{"formula": "CuFeO", "sg": "P4/nmm, No. 129", "xc": "PBEsol+SOC", "remark": "not the ground state", "D(E) averaged from about 0.2 eV below to about 0.2 eV above E_F [states/eV per atom]": 0.679, "largest atomic spin magnetic moment [Bohr magnetons]": 2.891, "magnitude of the largest atomic orbital magnetic moment [Bohr magnetons]": 0.030}
{"formula": "Mo3HfS5Te3", "sg": "P3m1, No. 156", "xc": "r2SCAN+D3(BJ)", "lowest Γ-point phonon frequency excluding acoustic modes (imaginary reported as negative) [cm-1]": 15.82}
{"formula": "CsIO3", "sg": "Pmn2_1, No. 31", "xc": "HLE17", "calculated E_g (direct) [eV]": 3.208, "measured": "CsIO3 (R3m): band gap = 4.2 eV (powder)"}
{"formula": "Cu2MgSe2", "sg": "P-3m1, No. 164", "xc": "HISS+SOC", "volume per atom [Å³/atom]": 18.0}
{"formula": "fct PtFe", "case": "at 3 GPa", "xc": "MACE-MPA-0 (machine-learned potential)", "lowest Γ-point phonon frequency excluding acoustic modes (imaginary reported as negative) [cm-1]": 154.4}
{"formula": "Pb2In7", "sg": "P-31m, No. 162", "xc": "PET-OMat-S (machine-learned potential)", "lowest Γ-point phonon frequency excluding acoustic modes (imaginary reported as negative) [cm-1]": 14.93}
{"formula": "HfSc2SrO6", "sg": "R3, No. 146", "xc": "PBEsol", "volume per atom [Å³/atom]": 12.7}
{"formula": "CdZn3S3Se", "sg": "R3m", "xc": "SOGGA", "hole effective mass (harmonic mean over directions) [m₀]": 0.341}